Sc substituting for Mo (site 3 of 4) in ordered W0.2Mo0.8S1.6Se0.4 (Cm) (1 in 12) was studied in r²SCAN+D3(BJ), where its a equals 5.583 Å, its unit-cell edge length b equals 3.223 Å, its unit-cell parameter c equals 30.94 Å, its mean distance between the dopant and its 6 nearest neighbours equals 2.550 Å and its per-atom volume change ΔV/V0 equals 0.908 %.

ordered Mg0.2Zn0.8S0.6Se0.4 (I-4m2) was studied in HSE06, where its a equals 5.565 Å, its unit-cell edge length b equals 5.565 Å, its unit-cell parameter c equals 28.04 Å, its crystal density equals 4.130 g/cm³, its mean NN distance equals 2.401 Å and its mean Zn–neighbor distance (4 nearest neighbors) equals 2.388 Å.

Within HSE06, H substituting for O (site 1 of 2) in NaBaBO3 (C2/m) (1 in 24) is found to have an a of 9.564 Å, a unit-cell edge length b of 5.549 Å, a unit-cell parameter c of 6.253 Å, an average nearest-neighbor distance at the doped site of 1.348 Å and a per-atom volume change ΔV/V0 of 0.758 %.

O substituting for F in NiRhF6 (R-3) (16.7% O) was studied in HSE06, where its a equals 5.037 Å, its unit-cell parameter c equals 13.43 Å, its mean distance between the dopant and its 2 nearest neighbours equals 1.861 Å and its per-atom volume change ΔV/V0 equals -1.833 %.

Within r2SCAN, LiCuIn2Se4 (I-42m) is found to have an a of 5.873 Å and a unit-cell parameter c of 11.73 Å.

Pd substituting for Ti in anatase (TiO2) (10% Pd) was studied in HSE06, where its a equals 3.781 Å, its unit-cell parameter c equals 9.518 Å, its mean distance between the dopant and its 6 nearest neighbours equals 1.968 Å and its per-atom volume change ΔV/V0 equals 0.368 %.

Ag2Te3Mo3O16 (C2) was studied in r2SCAN, where its a equals 10.34 Å, its unit-cell edge length b equals 11.29 Å and its unit-cell parameter c equals 7.425 Å. Experimentally, Ag2Te3Mo3O16 (C2) has b = 11.296 Å (293 K, X-ray diffraction, on the paper's own axes).

Within r2SCAN, Se substituting for Br in Cs2SCl4Br2 (I4/mmm) (1 in 8) is found to have an a of 7.547 Å, a unit-cell parameter c of 10.10 Å, an average nearest-neighbor distance at the doped site of 2.286 Å and a per-atom volume change ΔV/V0 of 0.176 %.

Within r2SCAN, Na5CuO2Te (P4/mmm) is found to have an a of 4.698 Å and a unit-cell parameter c of 8.322 Å.

Within HSE06, N substituting for As in Al3PAsSb (C222) (12.5% N) is found to have an a of 5.708 Å, a unit-cell edge length b of 17.12 Å, a unit-cell parameter c of 5.711 Å, a mean distance between the dopant and its 4 nearest neighbours of 2.012 Å and a per-atom volume change ΔV/V0 of -3.228 %.

V2MoB6 (P6/mmm) was studied in PBEsol, where its a equals 5.219 Å and its unit-cell parameter c equals 3.055 Å.

Y substituting for La (12-fold site) in La5Ag2Sn (I4/mcm) (1 in 20) was studied in r2SCAN, where its a equals 8.536 Å, its unit-cell parameter c equals 13.68 Å, its mean distance between the dopant and its 12 nearest neighbours equals 3.563 Å and its per-atom volume change ΔV/V0 equals -0.536 %.